Computed values

Q: What does optB88-vdW give for tetragonal Cr$_{2}$FeRuN (space group P4/mmm) (-1% biaxial strain in the (110) plane)?
A: The calculated band gap is 0.00 eV.

Experiment gives TiO2 (I41/amd) a band gap of 3.3 eV (anatase, powder, UV-vis diffuse reflectance).
Task: estimate the GW (G₀W₀@PBE) result for anatase titanium(IV) oxide.
Answer: calculated band gap 3.64 eV

Q: What does PBE0@PBE give for trigonal Al$_{5}$GaN$_{6}$ (space group P31m)?
A: The calculated band gap is 5.59 eV.

Experiment gives LaAlO3 (R-3c) a band gap of 5.6 eV (single crystal, optical measurement).
Task: estimate the GW (G₀W₀@PBEsol) result for rhombohedral LaAlO3 (space group R-3c).
Answer: calculated band gap 5.72 eV

Q: What does DFT (LDA) give for Zr3HfO8 (space group R-3m) (at 20 GPa)?
A: The calculated band gap is 3.46 eV.

Q: What does HSE06@PBE give for tetragonal LaLuAl$_{2}$O$_{6}$ (space group I-42m) (at 6 GPa)?
A: The calculated band gap is 5.60 eV.

Q: What does DFT-PBEsol give for rhombohedral AuCu$_{4}$ (space group R-3m)?
A: The calculated band gap is 0.00 eV.

Q: What does GW (G₀W₀@PBE) give for trigonal Sc$_{2}$Ge$_{2}$Te$_{5}$ (space group P-3m1)?
A: The calculated band gap is 1.03 eV.

Task: estimate the HSE06+D3(BJ)-ATM result for rhombohedral KBiO$_{2}$ (space group R-3m).
Answer: calculated band gap 1.83 eV

Q: What does DFT-r2SCAN give for monoclinic GeSi$_{3}$O$_{8}$ (space group C2/m)?
A: The calculated band gap is 4.69 eV.

In experiments on unstrained BaTiO3 (Pm-3m), the band gap is 3.41 eV (thermal gap from high-temperature equilibrium conductivity (above 600 C), conductivity minimum vs PO2).
Q: What does GW (G₀W₀@PBE) give for cubic barium titanium oxide (space group Pm-3m) (-3% biaxial strain in the (111) plane)?
A: The calculated band gap is 3.03 eV.

Q: What does DFT-PBEsol give for a sheet of CoCrCl6 (+1% uniaxial strain along a shortest lattice vector)?
A: The calculated band gap is 1.07 eV.

Task: estimate the optB88-vdW result for trigonal Ir$_{2}$ZnSi$_{2}$ (space group P-3m1).
Answer: calculated band gap 0.00 eV

Task: estimate the DFT-PBEsol result for monoclinic Zr$_{3}$Ti$_{2}$N$_{5}$ (space group C2/m) (+4.5% shear strain between [001] and [010]).
Answer: calculated band gap 0.00 eV

Experimentally, unstrained AlP (zincblende, F-43m) has a band gap of 2.42 eV (300 K, indirect).
Q: What does GW (G₀W₀@LDA) give for wurtzite aluminum monophosphide (space group P6$_{3}$mc) (+3.38% shear strain between [11-20] and [0001])?
A: The calculated band gap is 2.70 eV.

In experiments on unstrained SiO2 (phase not stated), the band gap is 9.0 eV (300 K).
Q: What does DFT-PBEsol give for orthorhombic silicon(IV) oxide (SiO$_{2}$) (space group Pna2$_{1}$) (+2.4% uniaxial strain along [010])?
A: The calculated band gap is 5.62 eV.